Calculated properties

Compound  Space group  Case  Method  V/N [Å³/atom]  experiment
Co$_{3}$NiSi$_{8}$  Cmmm, #65  +2% axial strain in the [010] direction  GFN1-xTB (tight binding)  13.9  -
Hf$_{2}$TiN$_{3}$  P-3m1, #164  -3% biaxial strain parallel to (0001)  PBEsol  10.4  -
FeNiP$_{4}$  P4/mmm, #123  -  PBE  13.4  -
hexagonal WSi2  P6222  -  PET-OMAD-S (machine-learned potential)  13.3  WSi2 (I4/mmm): volume 13.48 Å³/atom (diffraction)
fcc cobalt  -  -  revTPSS  10.5  volume 11.17 Å³/atom (diffraction)
Ba2HfO4  I4/mmm  -  PET-OMAD-S+D3(BJ) (machine-learned potential)  16.1  -
hexagonal GST-147  -  -  LDA  30.3  -
Pu2C3-type yttrium sesquicarbide  -  +2.25% biaxial strain parallel to (001)  SevenNet-0 (machine-learned potential)  14.6  -
Al$_{2}$NP  P3m1, #156  -2.25% biaxial strain parallel to (10-10)  MACE-MPA-0 (machine-learned potential)  14.8  -
Ta$_{9}$Co$_{2}$S$_{6}$  P-62m, #189  +0.75% biaxial strain parallel to (0001)  SevenNet-0 (machine-learned potential)  18.1  -
o-hafnium oxide  Pca2$_{1}$, #29  -2.4% biaxial strain parallel to (001)  PBE  11.0  unstrained HfO2 (P21/c): volume 11.53 Å³/atom (diffraction)
Ta$_{2}$AsP  Imm2, #44  +0.5% axial strain in the [010] direction  MACE-MPA-0 (machine-learned potential)  16.5  -
Ga$_{4}$SeS$_{3}$  P3m1, #156  -  PBE+D3(BJ)  22.2  -
SrAg$_{2}$ZrSn$_{2}$  R3m, #160  +1.6% biaxial strain parallel to (0001)  PBEsol  25.2  -
NbVN$_{2}$  Pmm2, #25  -  PBEsol  9.5  -
CaAl$_{2}$HfO$_{6}$  P4/mmm, #123  -  PBEsol  9.7  -
PbSn$_{4}$S$_{5}$  I4/mmm, #139  -  PBE  25.7  -
WMoS$_{4}$  Pmma, #51  at 2 gigapascals  r2SCAN+rVV10  17.4  -
BaSr3Al2Nb2O12  I4mm  -  SevenNet-l3i5 (machine-learned potential)  12.7  -
Ni$_{6}$BSi$_{2}$  P-62m, #189  +1.6% biaxial strain parallel to (10-10)  PBEsol  10.2  unstrained Ni6BSi2 (P-62m): volume 10.38 Å³/atom (diffraction)
BaGd$_{2}$Ta$_{2}$O$_{9}$  Aea2, #41  -  PBE+U  14.5  -
NbMoN$_{2}$  P-6m2, #187  -  PBEsol  10.2  -
HfSi2O6  C222  at 2 GPa  PBE  16.7  -
AgGeF6  P-1  -  PBE  14.5  -